Calculations on TiAlN2 (P-4m2) with PET-OMAD-S (machine-learned potential) yield a volume of 11.3 Å^3/atom.
Measurements on ScN (Fm-3m) at ambient pressure find a volume of 10.94 Å³/atom (diffraction). Calculations on rock-salt ScN (Fm-3m) (at 6 GPa) with PET-OMAD-S (machine-learned potential) yield a volume of 10.8 Å^3/atom.
Measurements on unstrained TiO2 (I41/amd) find a volume of 11.37 Å³/atom (298 K, diffraction). With GFN1-xTB (tight binding), we obtain for anatase titanium dioxide (I4_1/amd, tetragonal) (biaxial ε_∥ = +4.5%, (110) plane) a volume of 10.8 Å^3/atom.
With GFN1-xTB (tight binding), we obtain for tetragonal SnSi5 (I-4m2, tetragonal) (biaxial ε_∥ = -1.5%, (001) plane) a volume of 23.1 Å^3/atom.